Nb5Te4 (I4/m): theory against experiment

Lattice constant c. Calculations give 3.628 Å with PBEsol and 3.707 Å with r2SCAN. Experiment gives 3.719 Å (diffraction) and 3.719 Å (Ti5Te4 type).

Lattice constant a. Calculations give 10.28 Å with PBEsol and 10.37 Å with r2SCAN. Experiment gives 10.231 Å (Ti5Te4 type).

Volume. Calculations give 21.67 Å³/atom with MACE-MPA-0 (machine-learned potential), 22.35 Å³/atom with PET-MAD-S 1.6 (machine-learned potential), 22.36 Å³/atom with SevenNet-l3i5 (machine-learned potential), 21.85 Å³/atom with r2SCAN+rVV10, 22.19 Å³/atom with r2SCAN, 22.7 Å³/atom with PET-OMat-S (machine-learned potential), 20.91 Å³/atom with LDA, 21.55 Å³/atom with HSE06, 21.25 Å³/atom with PBEsol, 21.35 Å³/atom with PET-OMAD-S (machine-learned potential), 22.2 Å³/atom with PBE and 21.49 Å³/atom with HSE12s. In the lab it is 21.63 Å³/atom (diffraction).